## rock-salt CaS [Fm-3m], +0.8% biaxial strain in the (001) plane
MACE-MPA-0 (machine-learned potential) results
average volume per atom: 24 Å^3/atom
measured: unstrained CaS (Fm-3m): volume 23.03 Å³/atom (diffraction)

## cubic Mo3 W1 [Fm-3m, #225]
PET-OMAD-S (machine-learned potential) results
average volume per atom: 15 Å^3/atom

## bcc Ta, (001) in-plane biaxial strain of +3%
spline MEAM (force field) results
average volume per atom: 19 Å^3/atom
measured: unstrained Ta (Im-3m): volume 18.06 Å³/atom (diffraction)

## MgCd2S3 [I-4m2]
PET-OMAD-S (machine-learned potential) results
average volume per atom: 24 Å^3/atom